## cubic K2SiF6
PBEsol results
volume: 14.6 Å3/atom
experiment: volume = 14.99 Å³/atom (diffraction)

## Pd2PtCo3O6 (#12)
LDA results
volume: 9.8 Å3/atom

## PdTe2 (111) (#205), 11.4 Å thin film
PBEsol results
work function: 4.98 eV

## SiC3 (P-4m2)
PBE results
remark: doubtful: it includes the strain energy of another functional's geometry
mixing energy relative to C and Si in the Fd-3m structure: 404.3 meV per atom

## Ni3Al2Sb2 (Cm)
PBE results
remark: without LO-TO splitting
highest-frequency Γ mode without LO–TO splitting: 294 1/cm

## ScAlO3 (001) (#12), 19.2 Å thin film
LDA results
electron affinity: 2.79 eV

## Zn3BN3 (#123)
PBE results
mean density of states in a window of roughly ±0.4 eV centred on EF: 0.052 states/eV per atom

## LuSc2N3 (#164)
PBEsol results
mean density of states in a window of roughly ±0.2 eV centred on EF: 0.026 states/eV per atom

## bromellite (BeO), (11-20) slab, 8.1 Å thin film
PW91 results
calculated lowest direct bandgap: 5.968 eV
experiment: bulk BeO (wurtzite, P63mc): band gap = 10.6 eV

## MgZnCl4 (#12)
GLLB-SC results
effective mass of electrons: 0.59 m0

## PbSrHf2O6 (P4/mmm)
PBE results
remark: doubtful
directionally averaged hole effective mass (harmonic mean): 1.546 m0

## CoNi (R-3m), (11-20) surface, 4.9 Å film
PBEsol results
mean density of states in a window of roughly ±0.2 eV centred on EF: 1.361 states/eV per atom
max. atomic spin moment ms: 1.897 μ_B

## Cd2SSe (P4/mmm), (110) surface, 8.2 Å film
LDA results
work function: 5.27 eV

## Ca2TiSnO6 (#146)
r2SCAN results
energy of mixing ΔE_mix (reference states: CaTiO3 and CaSnO3, both in space group R-3): 25.15 meV per atom

## D022 VNi3 (#139), neutral nickel-on-vanadium antisite, 36 atoms/cell
PBE results
mean outward displacement of first-shell atoms from the defect site: 0.002 Å
maximum host-atom displacement: 0.025 Å

## MgB2TiO6 (#148)
PBEsol results
a: 4.656 Å
c lattice constant: 14.52 Å